{"compound": "BaBi₃O₄SeI", "space_group": "C2/m", "method": "r²SCAN with the gap of HSE06, with independent particles", "248 nm k value of the film": 1.34, "real part of the film's complex refractive index at 248 nm": 2.81}
{"compound": "Ti4CO3", "space_group": "Pm-3m", "method": "r²SCAN, for the best-conducting or the mean polarisation", "remark": "above a zero of ε1 at 3.41 eV that is too damped to count", "energy of the lowest-lying plasmon mode for the most conducting or the mean polarization [eV]": 13.21}
{"compound": "Zr₂Ru₆B", "space_group": "Fm-3m", "method": "PBEsol", "incompressibility [GPa]": 257}
{"compound": "ReO2", "space_group": "Pbcn", "method": "r2SCAN", "ΔHf [eV atom⁻¹]": -1.64, "experimental value": "formation enthalpy -445.2 kJ/mol, or -1.538 eV per atom (at 298 K, by a solid-electrolyte electrochemical cell)"}
{"compound": "VO", "space_group": "P63/mmc", "method": "HSE06", "calculated band gap [eV]": 3.29}
{"compound": "Si₄BC₄P", "space_group": "R3m", "method": "HSE06 with spin-orbit coupling where it matters, averaged at 300 K, over all directions", "direction-averaged hole mass from HSE06 [m₀]": 0.70}
{"compound": "As₂Se₃", "space_group": "R-3m", "method": "HSE06+D3", "calculated band gap [eV]": 0.59, "experimental value": "As2Se3 (amorphous): optical gap 1.8 eV (bulk glass)"}
{"compound": "SmAgBi₂", "space_group": "P4/nmm", "method": "r2SCAN", "modulus of elasticity in shear [GPa]": 25, "elastic modulus [GPa]": 67}
{"compound": "NiBe₃", "space_group": "I4/mmm", "method": "PBEsol", "cell volume per atom [Å^3/atom]": 8.3}
{"compound": "LiNbO2", "space_group": "P63/mmc", "method": "MPB, on r²SCAN+rVV10 with the gap of HSE06", "minimum center-to-center spacing of two waveguides at a wavelength of 633 nm [nm]": 452}
{"compound": "HBO₂", "space_group": "Cc", "method": "r2SCAN", "static dielectric constant": 6.1, "experimental value": "HBO2 (II, P21/c): static permittivity 4.21 (ceramic, microwave frequency, cold sintered, 94.5% dense)"}
{"compound": "Sr6BiS2ClF10", "space_group": "I4mm", "method": "HSE06 with spin-orbit coupling", "spin splitting at the bottom of the conduction band with the HSE06 hybrid functional [meV]": 76, "linear spin-splitting coefficient at the conduction band minimum (HSE06) [eV Å]": 1.86, "Rashba contribution to the spin texture at the conduction band edge (HSE06) [%]": 16, "proportion of conduction band edge spin polarization along one axis, HSE06 hybrid functional [%]": 87, "HSE06-calculated overall uniaxial share of spin polarisation at the conduction band edge [%]": 50, "ΔE_valley (VBM, HSE06) [meV]": 0.000}